{"formula": "L21 Fe2TiGe", "case": "constrained to the TiFe2Si lattice", "xc": "BEEF-vdW", "total magnetic moment per atom [μB/atom]": 0.0}
{"formula": "L12 PdNi3", "xc": "LAK", "total magnetic moment per atom [μB/atom]": 0.7, "lab value": "Ni0.75Pd0.25 (alloy, Fm-3m): saturation moment per atom 0.59 μB"}
{"formula": "orthorhombic Co4Y2SiGeAs2", "sg": "Amm2", "xc": "HSE06 hybrid DFT", "total magnetic moment per atom [μB/atom]": 0.4}
{"formula": "FeIr2Mg3", "sg": "P4/mmm", "xc": "HSE06 hybrid DFT", "remark": "not the ground state", "total magnetic moment per atom [μB/atom]": 0.5}
{"formula": "monoclinic NiCoIr2", "sg": "C2/m", "xc": "DFT-LDA", "total magnetic moment per atom [μB/atom]": 0.5}
{"formula": "PrSeF", "sg": "P4/nmm", "case": "on the lattice of PrSF", "xc": "DFT (PBEsol)", "total magnetic moment per atom [μB/atom]": 0.7}
{"formula": "LaFeCo2", "sg": "R-3m", "xc": "optPBE-vdW", "total magnetic moment per atom [μB/atom]": 0.9}
{"formula": "tetragonal AlCo2FeC", "sg": "P4/mmm", "case": "(100)-plane biaxial strain: +1%", "xc": "revTPSS", "total magnetic moment per atom [μB/atom]": 0.3}